compound & symmetry & case & theory & remark & result & experiment \\
\hline
defect chalcopyrite mercury gallium selenide & - & Bi substituting for Se (Bi$_{\mathrm{Se}}$), 25% Bi doping & r²SCAN & - & lattice constant c 11.43 Å; mean distance from the doped site to its 3 nearest neighbours 2.781 Å; change in volume per atom 8.105 % & - \\
gamma-indium monoselenide & - & Pb substituting for In (Pb$_{\mathrm{In}}$) (site 1 of 2), 1 of 14 replaced & r²SCAN+D3(BJ) & doubtful & lattice constant c 25.35 Å & - \\
MnCo$_6$Pt & P4/mmm, tetragonal & - & PBEsol & doubtful & lattice constant c 7.040 Å & - \\
ordered NiSn$_{0.25}$Si$_{0.75}$ & Pmm2, orthorhombic & - & r²SCAN & - & lattice constant c 4.852 Å; density 7.157 g/cm³; mean distance to the nearest neighbour 2.360 Å; mean distance from Sn to its 10 nearest neighbours 2.678 Å & - \\
PbSnCl4 & Pmn21 & - & PBE & doubtful & lattice constant c 9.752 Å & - \\
Ta$_3$C$_2$Si & P6$_3$/mmc, hexagonal & B substituting for C (B$_{\mathrm{C}}$), 25% B doping & r²SCAN & doubtful & lattice constant c 17.54 Å & - \\
HfZr2TiO8 & P-42m & La substituting for Zr, 1 in 4 & PBEsol & - & lattice constant c 5.088 Å; mean distance from the doped site to its 8 nearest neighbours 2.447 Å; change in volume per atom 7.037 % & - \\
ordered WSe$_{0.5}$Te$_{1.5}$ & Pm, monoclinic & Nb substituting for W (Nb$_{\mathrm{W}}$) (site 2 of 4), 25% Nb doping & r²SCAN+D3(BJ) & doubtful & lattice constant c 14.07 Å & - \\
Fe$_2$CoNi & P4/mmm, tetragonal & - & PBE & doubtful & lattice constant c 5.453 Å & - \\
zinc telluride & I-4m2, tetragonal & Cl substituting for Te (Cl$_{\mathrm{Te}}$), biaxial ε$_∥$ = +1.2% on (001), 25% Cl & PBE & doubtful & lattice constant c 6.059 Å & - \\
Be2BrCl3 & Cm & - & r²SCAN+D3(BJ) & doubtful & lattice constant c 5.255 Å & - \\
ScNbS2Se2 & P3m1 & - & PBE+D3(BJ) & doubtful & lattice constant c 11.53 Å & - \\
ZnAl$_6$ & R-3m, rhombohedral & Ga substituting for Al (Ga$_{\mathrm{Al}}$) (site 1 of 3), 1 of 24 replaced & PBE & doubtful & lattice constant c 47.98 Å & - \\
InAlAs2 & P1 & Ti substituting for In (site 2 of 3), 1 in 6 & r²SCAN & doubtful & lattice constant c 10.99 Å & - \\
PtPI & P3m1, trigonal & - & PBE+D3(BJ) & doubtful & lattice constant c 5.247 Å & - \\
Hg$_6$ZnSeTe$_6$ & R3m, rhombohedral & P substituting for Te (P$_{\mathrm{Te}}$) (site 3 of 6), 5.56% P doping & PBE & doubtful & lattice constant c 79.41 Å & - \\
CuSnO2 & P4mm & Au substituting for Cu, 1 in 8 & PBE+D3(BJ) & doubtful & lattice constant c 4.083 Å & - \\
LiAuO & I4/mmm, tetragonal & Pb substituting for Li (Pb$_{\mathrm{Li}}$), 12.5% Pb doping & PBE & - & lattice constant c 4.238 Å; mean distance from the doped site to its 4 nearest neighbours 2.685 Å; change in volume per atom 7.431 % & - \\
ordered PbS$_{0.5}$Se$_{0.5}$ & R-3m, rhombohedral & Bi substituting for Pb (Bi$_{\mathrm{Pb}}$), in-plane biaxial strain of +1.5%, (0001) orientation (pseudocubic {111}), 1-in-14 substitution & PBEsol & doubtful & lattice constant c 20.48 Å; change in volume per atom -0.456 % & - \\
ferroelectric lithium tantalate & - & - & PBEsol & doubtful & lattice constant c 13.78 Å & a = 5.154, c = 13.781 Å (single crystal, 298 K, congruent composition) \\
1T-platinum diselenide & P-3m1, trigonal & - & r²SCAN+D3(BJ) & doubtful & lattice constant c 5.204 Å & a = 3.728, c = 5.081 Å (1T) \\
BN & P-6m2 & - & rev-vdW-DF2 & doubtful & lattice constant c 6.474 Å & a = 2.504, c = 6.661 Å (α, hexagonal) \\
ordered Al$_{0.5}$In$_{0.5}$ & R-3m, rhombohedral & Ga substituting for In (Ga$_{\mathrm{In}}$), 1 of 16 replaced & PBE & doubtful & lattice constant c 14.90 Å; change in volume per atom -1.559 % & - \\
CdSnSb2 & I-42d & In substituting for Sn, under +0.75% of biaxial strain in the (001) plane, 25% In & PBEsol & doubtful & lattice constant c 12.81 Å & - \\
NiSO & R3m, rhombohedral & - & rev-vdW-DF2 & doubtful & lattice constant c 14.59 Å & - \\
AgCuSn & I4/mmm, tetragonal & Zn substituting for Sn (Zn$_{\mathrm{Sn}}$), 25% Zn doping & r²SCAN & doubtful & lattice constant c 12.52 Å & - \\
bismuth(III) telluride & R-3m, rhombohedral & Pb substituting for Bi (Pb$_{\mathrm{Bi}}$), 25% Pb doping & PBE+D3(BJ) & doubtful & lattice constant c 30.33 Å & - \\
rhombohedral perovskite potassium niobium oxide & - & Cl substituting for O (Cl$_{\mathrm{O}}$), 16.7% Cl doping & PBE & - & lattice constant c 7.271 Å; mean distance from the doped site to its nearest neighbour 2.569 Å; change in volume per atom 9.099 % & - \\
RbZn$_4$As$_3$ & P4/mmm, tetragonal & Ga substituting for Zn (Ga$_{\mathrm{Zn}}$), 12.5% Ga doping & r²SCAN & - & lattice constant c 10.08 Å; mean distance from the doped site to its 4 nearest neighbours 2.565 Å; change in volume per atom 2.013 % & - \\
CuC$_2$N$_2$S$_2$ & P-1, triclinic & B substituting for C (B$_{\mathrm{C}}$), 25% B doping & PBE+D3(BJ) & doubtful & lattice constant c 5.942 Å; change in volume per atom -0.522 % & - \\
BiSi$_2$NbO$_8$ & I-4m2, tetragonal & P substituting for O (P$_{\mathrm{O}}$) (2-fold site), 1 of 24 replaced & PBEsol & - & lattice constant c 6.035 Å; mean distance from the doped site to its nearest neighbour 2.139 Å; change in volume per atom 3.712 % & - \\
Sc2Ge2Te5 & P-3m1 & As substituting for Te (next to 6 Ge), 1 in 20 & rev-vdW-DF2 & doubtful & lattice constant c 17.01 Å & - \\